perovskite InCrO3, (001)-oriented surface, 10.3-Å-thick slab; HSE (remark: not the ground state); magnetization M 0.60 μB/atom
AuIn2 (space group Fm-3m), Sr atom occupying an In lattice site, site fraction 1/16; GGA-PBEsol; substitution energy -0.48 eV
CaCo2P2 (space group P4/nmm), (100)-oriented surface, 11.5-Å-thick slab; BEEF-vdW; DOS near E_F (about ±0.2 eV) 0.639 states/eV per atom
Pt2CuAl (space group P4/mmm), Sn substituting for Cu, 1 in 8; r²SCAN; substitution energy 0.71 eV
FeSeS (space group P21/c), Sb atom occupying a S lattice site, site fraction 1/8; HSE12; theoretical widest DOS gap near the Fermi level E_F 0.948 eV; theoretical gap between the highest occupied and lowest unoccupied levels 0.948 eV; total spin moment per cell 1 μ_B; largest local spin magnetic moment μ_spin 0.427 μ_B
LaHBr2 (space group P63/mmc); r2SCAN+D3(BJ); unit cell dimension a 4.094 Å; c-axis lattice parameter 14.00 Å
B4PAs2Sb (space group Cm), S atom occupying an As lattice site (site 1 of 2), site fraction 1/12; GGA-PBEsol; substitution energy 1.22 eV
RuIrCu (space group P4/nmm); r2SCAN+D3(BJ)-ATM; theoretical bandgap energy 0.00 eV
Li (space group Im-3m); PET-OMat-S (machine-learned potential); bulk modulus B_0 13 GPa; vs lab value: bulk modulus 11.1 GPa (polycrystal, 295 K, ultrasonic pulse-echo)
CaPd3S4 (space group Pm-3n); r2SCAN-L; theoretical gap between the highest occupied and lowest unoccupied levels 0.000 eV
ScInGa2O6 (space group Imm2); HSE; D_calc 5.833 g/cm³; average nearest-neighbor distance 1.976 Å; unit cell dimension a 3.297 Å; cell length b 23.83 Å; c-axis lattice parameter 5.728 Å; avg. distance from In to its 6 NNs 2.185 Å
Ta4AlSi (space group P4/mcc), Mo substituting for Ta, 1 in 16; r²SCAN; DOS near E_F (about ±0.4 eV) 0.567 states/eV per atom
CuCoNiO4 (space group Imma), N substituting for O (next to 1 Co, 1 Cu and 2 Ni), 1 in 16; r²SCAN (remark: doubtful: the cells may be in different spin or electronic states, so their differences needn't come from the stated change); largest local spin magnetic moment μ_spin 0.693 μ_B
ordered CdSe0.5Te0.5 (space group I-42d); N12-SX; reciprocal of the direction-averaged inverse hole effective mass 0.270 mₑ
Zr3Mn2Au (space group P4/mmm), neutral Mn-on-Zr antisite (13-fold site), 24-site supercell; GGA-PBEsol; DOS near E_F (about ±0.4 eV) 0.920 states/eV per atom; spin polarization P close to the Fermi level 7.31 %; total spin moment per cell 3.008 μ_B; largest local spin magnetic moment μ_spin 3.348 μ_B
K2NaTiOF5 (space group I4mm), neutral K vacancy defect, relative to the pure elements, supercell of 30 atoms; GGA-PBEsol; formation energy 5.56 eV
Gd2B3C2 (space group Cmmm), (010)-oriented surface, 6.8-Å-thick slab; GGA-PBEsol; DOS near E_F (about ±0.2 eV) 0.402 states/eV per atom; spin polarization P close to the Fermi level -11.38 %; largest local spin magnetic moment μ_spin 6.936 μ_B
Tl2CuAsO4 (space group P21), neutral Tl vacancy defect (4-fold site), 32-site supercell; TM; total spin moment per cell 1 μ_B; largest local spin magnetic moment μ_spin 0.210 μ_B
Ba2Au4Zn3Ga (space group P-4m2), neutral H at an interstitial site, 30-site supercell; rMS-RPBEl; DOS near E_F (about ±0.4 eV) 0.425 states/eV per atom
Ti5S4 (space group I4/m); GGA-PBEsol; DOS near E_F (about ±0.2 eV) 0.782 states/eV per atom; modulus of rigidity (Hill average) 55.35 GPa; Hill Young's modulus E_H 141.2 GPa; second-order elastic constant C11 155.8 GPa; second-order elastic constant C12 97.45 GPa; second-order elastic constant C13 57.89 GPa
LaTeSe2O (space group P4/nmm), (100)-oriented surface, 8.2-Å-thick slab; HSE; DOS near E_F (about ±0.2 eV) 0.260 states/eV per atom
Ag3TeSe3Br (space group R3m); vdW-DF-C09; theoretical widest DOS gap near the Fermi level E_F 0.712 eV; theoretical gap between the highest occupied and lowest unoccupied levels 0.712 eV
MoRu2 (space group P63/mmc), (0001)-oriented surface, 13.0-Å-thick slab; HSEsol; theoretical bandgap energy 0.00 eV
HfTaSi (space group I4/mmm), (001)-oriented surface, 7.2-Å-thick slab; TASK; DOS near E_F (about ±0.2 eV) 0.486 states/eV per atom